Simulation summary

When monoclinic Mo2WTiSe6Te2 (Cm) ((100) in-plane biaxial strain of +0.5%) is calculated with PBE+D3(BJ), the mean atomic volume is 21.2 A^3/atom.

When orthorhombic BiPd2Mn (Pmma) is calculated with DFT-PBE, the mean atomic volume is 18.0 A^3/atom.

We ran PET-OMAD-S (machine-learned potential) on beta-Ge3N4 (P63/m) (-1% biaxial strain in the (0001) plane) and found that its mean atomic volume is 12.2 A^3/atom.

We ran DFT-PBE on cubic BiCl3 (Pm-3m) ((001) in-plane biaxial strain of -1%) and found that its mean atomic volume is 39.3 A^3/atom. When unstrained BiCl3 (Pna21) is measured, the volume is 27.58 Å³/atom (diffraction).

We ran DFT-PBE on monoclinic PbAu2S3 (Cc) and found that its mean atomic volume is 35.1 A^3/atom.

We ran DFT-PBEsol on RuAl (R-3m) and found that its mean atomic volume is 13.8 A^3/atom. When RuAl (Pm-3m) is measured, the volume is 13.39 Å³/atom (diffraction).

We ran DFT-PBEsol on B1 CeSb ((001) in-plane biaxial strain of +1%) and found that its mean atomic volume is 31.2 A^3/atom.

When TaWS8 (P422) is calculated with DFT (LDA), the mean atomic volume is 17.6 A^3/atom.

We ran DFT-PBEsol on AgCu4 (C2/m) (+1% biaxial strain in the (100) plane) and found that its mean atomic volume is 12.6 A^3/atom.

When tetragonal ScLaGe (I4/mmm) is calculated with PET-OMAD-S (machine-learned potential), the mean atomic volume is 24.8 A^3/atom.

We ran MACE-MPA-0 (machine-learned potential) on rhombohedral CdPbTe2 (R-3m) and found that its mean atomic volume is 31.9 A^3/atom.

We ran DFT-PBE on rhombohedral SnNb3Ti3Sb (R3) and found that its mean atomic volume is 18.5 A^3/atom.

When trigonal Zn2Cd2S3Se (P3m1) is calculated with Stillinger-Weber (force field), the mean atomic volume is 23.1 A^3/atom.

We ran MACE-MPA-0 (machine-learned potential) on tetragonal Hg2SeTe (P-4m2) and found that its mean atomic volume is 34.1 A^3/atom.

We ran PET-OMAD-S (machine-learned potential) on monoclinic WGeSi (C2/m) ((010) in-plane biaxial strain of -2.4%) and found that its mean atomic volume is 13.7 A^3/atom.

We ran rev-vdW-DF2 on orthorhombic MoTaTi2Se8 (Pmm2) and found that its mean atomic volume is 21.6 A^3/atom.

We ran DFT (LDA) on trigonal Ga6PAs5 (P3m1) and found that its mean atomic volume is 21.6 A^3/atom.

We ran PET-OMAD-S (machine-learned potential) on trigonal Al5InN6 (P3m1) ((0001) in-plane biaxial strain of -2.4%) and found that its mean atomic volume is 10.9 A^3/atom.

We ran MACE-MPA-0 (machine-learned potential) on tetragonal Mn2CsP2 (I4/mmm) ((001) in-plane biaxial strain of +1.6%) and found that its mean atomic volume is 22.0 A^3/atom. Experimentally, unstrained Mn2CsP2 (I4/mmm) has a volume of 23.87 Å³/atom (diffraction).

When hcp La (P63/mmc) ((0001) in-plane biaxial strain of +1.6%) is calculated with DFT (LDA), the mean atomic volume is 33.2 A^3/atom. In the lab, unstrained La (Fm-3m) shows a volume of 37.30 Å³/atom (diffraction).

We ran GFN1-xTB (tight binding) on In2Ga2P3As (R3m) and found that its mean atomic volume is 24.3 A^3/atom.

We ran AM05 on rhombohedral ZnCdTe2 (R3m) ((0001) in-plane biaxial strain of -0.75%) and found that its mean atomic volume is 31.0 A^3/atom.

We ran PET-MAD-S 1.6 (machine-learned potential) on MgHg4S5 (I-4) and found that its mean atomic volume is 25.4 A^3/atom.

We ran PET-OMat-S (machine-learned potential) on orthorhombic Al4PAs2Sb (Pmm2) ((001) in-plane biaxial strain of +3%) and found that its mean atomic volume is 25.0 A^3/atom.